Simulation summary

| compound | symmetry | system | method | result | observed |
|---|---|---|---|---|---|
| NiIn$_{36}$Te$_{17}$Se$_{18}$ | P3m1 | - | HSE06 | calculated bandgap energy 0.86 eV | - |
| NiAs-type nickel(II) sulfide | - | - | HSE06 | calculated bandgap energy 2.16 eV | band gap = 0.15 eV (hexagonal NiAs-type, low-temperature phase, single crystal, optical reflectivity) |
| Zr$_{8}$C$_{4}$N$_{3}$ | R$\bar{3}$m | - | r2SCAN | E$_{surf}$ for the lowest-energy termination of the most easily formed face 1.69 J/m^2; electron work function for the energetically most favorable surface orientation and termination 3.22 eV | - |
| ludwigite-type Ni$_{5}$HfO$_{4}$(BO$_{3}$)$_{2}$ | - | - | r²SCAN+U | largest atomic magnetic moment 1.70 μB; μ_0M_s 0.00 T; energy of the lowest non-ferromagnetic order relative to the ferromagnetic state -29 meV per magnetic atom | - |
| Zr2V3Si4 | Pnma | no spin | r2SCAN | calculated bandgap energy 0.00 eV | - |
| Ti8GeSi7 | P-1 | interstitial P | r2SCAN | P binding energy (one added atom) -2.74 eV; effective volume of one added phosphorus atom 16.6 Å^3; change in the cell's net magnetic moment due to a single phosphorus interstitial 0.00 μB | - |
| BaAu$_{2}$Sb$_{2}$(110) | P2$_{1}$/m | - | r²SCAN+rVV10 | specific surface energy 0.70 J/m^2 | - |
| NbRh$_{4}$In$_{3}$ | I4/mmm | - | r2SCAN | modulus of elasticity in shear 73 GPa; E-modulus 194 GPa | - |
| In4Sn3O12 | P-1 | - | the study of doping limits (r²SCAN, against HSE06's band edges) | n-type pinning energy below the CBM -0.70 eV; p-type doping limit relative to the valence band maximum 2.21 eV; lower of the two doping limits, each measured into the gap from its band edge -0.70 eV | - |
| CuAsTe(100) | Pnma | - | PBEsol | specific surface energy 0.40 J/m^2 | - |
| Ag$_{2}$CdSiTeS$_{3}$(010) | Cm | - | the study of adsorption in HSE06 (starting from r²SCAN+rVV10's structures) | HSE06 adsorption energy of CO -0.24 eV | - |
| CdTiO3 | Pna21 | - | HSE06 | calculated smallest direct gap 3.94 eV | CdTiO3 (Pnma): band gap = 2.8 eV (powder, diffuse reflectance) |
| Sc$_{3}$Ga$_{5}$O$_{12}$ | Ia$\bar{3}$d | - | r²SCAN, harmonic | r2SCAN wavenumber of the lowest Γ-point optical phonon (negative when imaginary) 86 cm⁻¹; max. phonon frequency at q = 0 (r2SCAN, without NAC) 795 cm⁻¹; DFT (r2SCAN) frequency of the lowest-lying period-doubling lattice mode (imaginary taken as negative) 52 cm⁻¹; frequency of the leading phonon instability in r²SCAN (negative, 0 if no mode is unstable) 0 cm⁻¹; r²SCAN maximum phonon frequency ω$_{max}$ 795 cm⁻¹; mean phonon wavenumber at the r²SCAN level 376 cm⁻¹ | - |
| Fe$_{7}$Ni$_{2}$ | P$\bar{3}$m1 | carbon interstitial defect | r2SCAN | C binding energy (one added atom) -1.55 eV; effective volume of one added carbon atom 6.2 Å^3; change in the cell's net magnetic moment due to a single carbon interstitial -1.96 μB | - |
| ScGa$_{3}$(NO$_{2}$)$_{4}$(NO$_{3}$)$_{16}$(001) | I$\bar{4}$ | - | r²SCAN+rVV10 | specific surface energy 0.21 J/m^2 | - |
| Sc5AsSe4 | Immm | (105) surface | r2SCAN | work function 3.15 eV | - |
| Rb$_{2}$MgBr$_{4}$ | I4/mmm | - | r²SCAN+rVV10 | net spin moment 0.00 μB per atom | - |
| GeSi$_{2}$As$_{3}$ | C2/m | - | r2SCAN | B$_{0}$ 24 GPa | - |
| ZrAuIn | F-43m | (210) surface | r2SCAN | work function 4.04 eV | - |
| La$_{3}$Ni$_{2}$Si$_{3}$(041) | Cmcm | ISPIN = 1 | r2SCAN | work function 3.07 eV | - |
| CePtBi | F-43m | - | r2SCAN | largest atomic magnetic moment 0.93 μB; μ_0M_s 0.00 T; energy of the lowest non-ferromagnetic order relative to the ferromagnetic state -1 meV per magnetic atom | - |
| CeRh$_{2}$Au(111) | P4/mmm | - | r2SCAN | specific surface energy 1.33 J/m^2 | - |
| Hf$_{2}$Ta$_{2}$Rh(107) | I4/mmm | - | r2SCAN | specific surface energy 2.24 J/m^2 | - |
| Ca2Mg(CO3)3 | P-3c1 | - | r²SCAN+rVV10 | volumetric mass density 2.86 g/cm3; signed distance to the hull of all other phases (positive above) 3 meV per atom; atomization energy per atom 6.07 eV per atom | - |
| TiTc2Sb | Fm-3m | - | r²SCAN+rVV10 | volumetric mass density 9.79 g/cm3; signed distance to the hull of all other phases (positive above) -70 meV per atom; atomization energy per atom 5.68 eV per atom; electronic DOS g(E$_{F}$) 0.50 per eV per atom | - |
| Hf$_{3}$BN$_{2}$ | Immm | - | RPBE | H adsorption energy (RPBE) -0.37 eV; adsorption energy of NH calculated with the RPBE functional -0.71 eV; H adsorption energy minus NH adsorption energy (RPBE) 0.35 eV | - |
| Sr$_{3}$CaN$_{2}$I$_{2}$ | Cm | - | HSE06 | calculated bandgap energy 2.91 eV | - |
| Li2SnTeO6 | Pnn2 | - | G₀W₀@r²SCAN (with r²SCAN's spin-orbit coupling added) | calculated minimum direct band gap (G0W0+SOC) 5.09 eV; calculated G0W0+SOC direct–fundamental gap difference 0.00 eV | - |
| Sr$_{5}$Ta$_{4}$O$_{15}$ | P$\bar{3}$m1 | - | DD-r²SCANH with spin-orbit coupling | calculated bandgap energy 5.31 eV | band gap = 4.75 eV (hexagonal, powder) |
| Ti$_{2}$Sn | P6$_{3}$/mmc | - | r2SCAN | volumetric mass density 6.52 g/cm3; signed distance to the hull of all other phases (positive above) 13 meV per atom; atomization energy per atom 4.58 eV per atom | - |
| Nb$_{2}$MoO$_{8}$ | P1 | - | HSE06 | calculated smallest direct gap 3.98 eV; volumetric mass density 4.43 g/cm3; signed distance to the hull of all other phases (positive above) 10 meV per atom | - |
| LaMn$_{2}$Si$_{2}$(001) | I4/mmm | - | r2SCAN | specific surface energy 1.47 J/m^2 | - |